Computed values

Compound, Symmetry, Case, Theory, Remark, Theoretical smallest direct gap [eV], experimental value
Ba3HfSn2O9, Pmmm, constrained to the Ba3HfTi2O9 lattice, PW91, -, 2.221, -
cubic PbTiO3, Pm-3m, at 8 GPa, DFT (PBEsol), -, 1.469, -
Ba2HgZnO4, P2, +4.5% biaxial strain in the (100) plane, HSE06@PBE, -, 2.818, -
MgGeZnO3, P3m1, -, hybrid DFT (HSE06), -, 1.615, -
quartz (silica), P3221, -2.4% [0001] uniaxial strain, DFT (PBE), -, 6.009, "unstrained SiO2 (P42/mnm): optical gap = 8.75 eV (single crystal, 290 K, optical absorption threshold)"
PbS2O5, P21/c, +1% biaxial strain in the (001) plane, DFT (PBE), -, 3.675, -
CsSrBr3, P1, at 2 GPa, HSE06@PBE, -, 5.675, -
RbSbF6 (rubidium hexafluoroantimonate), R-3, +2.4% biaxial strain parallel to (10-10), PBE0@PBE, -, 8.242, -
AgBS2, R3m, -, DFT (PBE), -, 0.580, -
HgZn2Sn3P6, P-4m2, -1.5% biaxial strain parallel to (001), hybrid DFT (HSE06), -, 0.832, -
HfO2 (hafnium oxide), P42/nmc, -, vdW-DF-C09, -, 4.672, "HfO2 (monoclinic, P21/c): smallest direct gap = 5.61 eV (powder, 300 K, diffuse reflectance)"
hexagonal cadmium selenide, -, -, LDA (VWN), -, 0.322, band gap = 1.75 eV (n-type)
Sc2ZrGeO7, Cmc21, -, hybrid DFT (HSE06), -, 3.490, -
GaAl2AsSb2, Pm, "+2.25% shear, axes [010] and [100]", HSE06@PBE, -, 1.017, -
ZrNBr (zirconium nitride bromide), Pmmn, -0.8% biaxial strain parallel to (001), LAK, -, 2.477, -
RbPbF3 (rubidium lead fluoride), Pm-3m, external pressure of 2 GPa, GLLB-SC, -, 4.714, -
InAlSb2, P3m1, -, GW (G₀W₀@LDA), -, 0.863, -
Ba4CdO5, I4/mmm, -, DFT (PBE), -, 1.731, -
La2Sc2InGa2N7, Imm2, -, hybrid DFT (HSE06), -, 1.540, -
vacancy-ordered double perovskite rubidium hexachlorotitanate, Fm-3m, -, GW (G₀W₀@PBE), -, 4.929, -
B4 magnesium oxide, -, -, DFT (PBE), -, 3.425, "MgO (rock-salt, Fm-3m): band gap = 7.8 eV (approximate)"
Y2ScInN4, C2/m, "(100)-plane biaxial strain: +2%, cell clamped out of plane", PW91, -, 1.498, -
ScCu2InO4, P-3m1, -3% biaxial strain parallel to (0001), HSEsol, -, 2.927, -
CdI2-type hafnium diselenide, -, -2% biaxial strain parallel to (0001), PBE0, "doubtful: the step to a band edge, which was taken from another method's bands, may not hold here", 2.554, "unstrained HfSe2 (1T, P-3m1): smallest direct gap = 2.02 eV (reflectivity)"